{"compound": "Ti₂SnBaO₆", "space_group": "P4/mmm", "method": "GGA-PBEsol", "average volume per atom [Å³ per atom]": 12}
{"compound": "AlGaIn₄P₆", "space_group": "Cm", "system": "ε_[100] = -3%, uniaxial", "method": "GGA-PBEsol", "average volume per atom [Å³ per atom]": 23}
{"compound": "MoSi2-type Al₂Os", "method": "GGA-PBEsol", "average volume per atom [Å³ per atom]": 14}
{"compound": "Ga₄NiSm", "space_group": "Cmcm", "method": "GGA-PBE", "average volume per atom [Å³ per atom]": 18}
{"compound": "ZrS₂", "space_group": "I4̄2d", "method": "MACE-MPA-0 (machine-learned potential)", "average volume per atom [Å³ per atom]": 31}
{"compound": "TiSi", "space_group": "Cmmm", "system": "+2% biaxial strain in the (001) plane", "method": "GGA-PBE", "average volume per atom [Å³ per atom]": 15}
{"compound": "CSi₂", "space_group": "P3m1", "method": "PET-OMat-S (machine-learned potential)", "average volume per atom [Å³ per atom]": 13}
{"compound": "CdSnSSe", "space_group": "Pm", "method": "DFT-LDA", "average volume per atom [Å³ per atom]": 23}
{"compound": "rock-salt CrN", "space_group": "Fm-3m", "measured": "volume 8.92 Å³/atom (diffraction)", "method": "r²SCAN", "remark": "not the ground state; doubtful", "average volume per atom [Å³ per atom]": 9}
{"compound": "HfGe2SiO8", "space_group": "Pmmm", "system": "at 7.5 GPa", "method": "r²SCAN", "average volume per atom [Å³ per atom]": 10}
{"compound": "Ni₂BaAsSb", "space_group": "I4mm", "method": "MACE-MPA-0 (machine-learned potential)", "average volume per atom [Å³ per atom]": 22}
{"compound": "Ga₃Fe₃N₄Cl₄", "space_group": "Imm2", "system": "(001) plane strained biaxially by +0.8%", "method": "GGA-PBEsol", "average volume per atom [Å³ per atom]": 15}
{"compound": "FeVB₈", "space_group": "P2/m", "method": "GGA-PBEsol", "average volume per atom [Å³ per atom]": 7}
{"compound": "NbYO₄", "space_group": "P4̄m2", "system": "at a pressure of 5 GPa", "measured": "NbYO4 (C2/c) at ambient pressure: volume 12.22 Å³/atom (diffraction)", "method": "DFT-LDA", "average volume per atom [Å³ per atom]": 11}
{"compound": "SnTiBa₂O₆", "space_group": "P4/mmm", "method": "GGA-PBEsol", "average volume per atom [Å³ per atom]": 13}
{"compound": "hexagonal diamond Sn", "space_group": "P6₃/mmc", "system": "(112̄0) plane strained biaxially by -3%", "measured": "unstrained Sn (I41/amd): volume 27.06 Å³/atom (298 K, diffraction)", "method": "r²SCAN", "average volume per atom [Å³ per atom]": 34}
{"compound": "ordered Ga₀.₅Al₀.₅Sb", "space_group": "P4̄m2", "method": "PBEsol+D3(BJ)", "average volume per atom [Å³ per atom]": 28}
{"compound": "SiC", "space_group": "P3m1", "measured": "SiC (24-layer polytype, R3m): volume 10.37 Å³/atom (diffraction)", "method": "GFN1-xTB (tight binding)", "average volume per atom [Å³ per atom]": 12}
{"compound": "SnHfSr₂O₆", "space_group": "Fm3̄m", "method": "GGA-PBE", "average volume per atom [Å³ per atom]": 14}
{"compound": "Bi₂SnMg", "space_group": "R3m", "method": "PET-MAD-S 1.6 (machine-learned potential)", "average volume per atom [Å³ per atom]": 37}
{"compound": "MoNbHf₂Si₄", "space_group": "Pmmm", "method": "PET-OMAD-S (machine-learned potential)", "average volume per atom [Å³ per atom]": 16}
{"compound": "ordered Si₀.₁₂₅Ge₀.₈₇₅", "space_group": "P4̄3m", "method": "AM05", "average volume per atom [Å³ per atom]": 23}
{"compound": "CdCs₂Se₂O₆", "space_group": "R3̄m", "system": "(101̄0) plane strained biaxially by +1.5%", "measured": "unstrained CdCs2Se2O6 (R-3m): volume 18.52 Å³/atom (298 K, diffraction)", "method": "DFT-LDA", "average volume per atom [Å³ per atom]": 18}
{"compound": "YSi", "space_group": "Pm3̄m", "method": "SevenNet-0 (machine-learned potential)", "average volume per atom [Å³ per atom]": 22}